Computed values

Experiment gives unstrained Sr2GeSe4 (Ama2) a band gap of 2.0 eV (optical). With r2SCANh, we obtain for Sr$_2$GeSe$_4$ (Ama2) (-2.25% (001) biaxial strain, out-of-plane dimension fixed) a calculated smallest direct gap of 2.648 eV.
Calculations on SrCaZn$_4$Bi$_4$ (C2/m) with HSE yield a calculated band gap of 0.00 eV.
Calculations on TiTa$_2$Nb$_3$N$_6$ (P3m1) with WC (remark: doubtful: it includes the strain energy of another functional's geometry) yield a formation energy of -1.61 eV/atom.
With B3LYP+SOC, we obtain for CdIn$_2$GeSbAs$_3$ (Cm) (uniaxial strain ε = -0.75% along [010]) a calculated band gap of 0.40 eV.
With DFT-LDA, we obtain for MgZn$_3$O$_2$S$_2$ (Pmm2) an electron effective mass of 0.33 m_e.
Calculations on In$_4$GaAs$_3$Sb$_2$ (R3m) (+0.5% isotropic strain within the (11$\bar{2}$0) plane) with r²SCAN yield an energy relative to the unstrained cell of 0.380 meV/atom and a mean in-plane stress, positive in tension of 0.434 GPa.
Calculations on Cs$_2$AgCl$_7$ (I4/mmm) with DFT-LDA yield an electron effective mass of 0.21 m_e.
Calculations on Zr$_2$CrMn$_2$Fe (C2/m) with r²SCAN (remark: doubtful) yield a volume of 15.9 Å³/atom.
With r2SCAN+D3(BJ), we obtain for RbGaC$_2$O$_6$ (R$\bar{3}$) a volume of 12.5 Å³/atom.
Calculations on Sc$_2$GaAl$_3$P$_6$ (P31m) with r2SCAN+D3(BJ)-ATM yield a volume of 22.1 Å³/atom.
With DFT-LDA, we obtain for Ti$_2$MnTl (P4/mmm) a calculated band gap of 0.00 eV.
Calculations on Ti$_3$Rh$_2$CoAl$_3$ (P$\bar{6}$2m) with MACE-MPA-0 (machine-learned potential) yield a bulk modulus of 160 GPa.
Calculations on Ba2Sc2O5 (P4/mmm) (at 9 GPa) with HSE yield a volume of 14.6 Å³/atom.
In the lab, HfPtSi (Pnma) shows a volume of 15.91 Å³/atom (diffraction). Calculations on HfPtSi (F-43m) with GGA-PBEsol yield a volume of 18.4 Å³/atom.
Calculations on SrLaCuGa (F$\bar{4}$3m) (in the CaLaCuGa lattice) with MS2 yield a calculated band gap of 0.00 eV.
With r²SCAN, we obtain for Sr$_2$CaSe$_3$ (P$\bar{3}$m1) (in the Sr$_2$CaS$_3$ lattice) a calculated smallest direct gap of 3.043 eV.